PBEsol+D3(BJ) run on Zn2SSe (space group P3m1), (11-20) surface, 4.0 Å film finished: ionization potential = 6.08 eV
HSE06@PBE run on 1T-hafnium disulfide, ultrathin sheet, 5 layers thick finished: calculated band gap = 1.91 eV [measured: bulk HfS2 (P-3m1): band gap 1.7 eV]
HSE06@PBE run on CuAu-ordered AlGaN2, neutral Ga vacancy defect (Vac_{Ga}), 32-site supercell finished: calculated widest gap near the Fermi level = 1.885 eV, calculated gap between filled and empty levels = 0.985 eV, net spin moment of the cell = 3 μB, largest spin moment on one atom = 0.225 μB
PBE+D3 run on trigonal Cu2InAlO4 (copper indium aluminum oxide) (space group P-3m1, trigonal) (remark: doubtful) finished: hole mass (harmonic mean over directions) = 1.212 m_e
MACE-MPA-0+D3(BJ) (machine-learned potential) run on zinc-blende gallium nitride, Ge replacing Ga (Ge_{Ga}), substitution level 1/27 finished: substitution energy = 0.80 eV
PW91 run on (0001) 4H hexagonal silver surface, 16.7 Å thick film finished: density of states within about 0.2 eV of the Fermi level = 0.293 states/eV per atom
GGA-PBE run on face-centered tetragonal indium finished: density of states within about 0.4 eV of the Fermi level = 0.451 states/eV per atom
r²SCAN run on rhombohedral Li-Ag-In-Bi compound Li4Ag2InBi (space group R3m, rhombohedral), neutral Bi on the Li site (Bi_{Li}) (site 4 of 4), 32-atom cell, chemical potentials of the pure elements (remark: doubtful: it includes the strain energy of another functional's geometry) finished: defect formation energy = 1.57 eV
PET-OMat-S (machine-learned potential) run on ilmenite-type zinc metastannate (space group R-3, rhombohedral), In replacing Sn (In_{Sn}), substitution level 1/8 finished: substitution energy = 1.39 eV
r²SCAN run on AgHgAsS3 (space group Cc), neutral Ag vacancy, 36-atom cell finished: mean outward shift of the defect site's first shell of neighbours = 0.127 Å, largest shift of a host atom = 0.577 Å
GGA-PBE run on rhombohedral Ga3Al5B2As10 (space group R3m, rhombohedral) finished: volume = 22.0 Å³ per atom
r²SCAN run on orthorhombic Sn2GeSi5 (space group Cmm2, orthorhombic), Sb replacing Si (Sb_{Si}) (site 3 of 3), substitution level 1/20 finished: calculated widest gap near the Fermi level = 0.396 eV, calculated gap between filled and empty levels = 0.000 eV
GGA-PBE run on (10-10) dhcp aluminum surface, 9.9 Å thick film finished: surface energy = 0.87 J/m² [measured: Al (Fm-3m): mean surface energy 1.08 J/m² (at the melting point)]
DFT-LDA run on monoclinic AlGaAs2 (aluminum gallium arsenide) (space group Cm, monoclinic), (010) slab, 6.0 Å thick film finished: ionization potential = 5.57 eV
WC run on NbGe2 (space group P3212) finished: density of states within about 0.4 eV of the Fermi level = 0.351 states/eV per atom
r²SCAN run on (110) germanium-IV surface, H-passivated thin film, t = 7.4 Å finished: ionization potential = 4.59 eV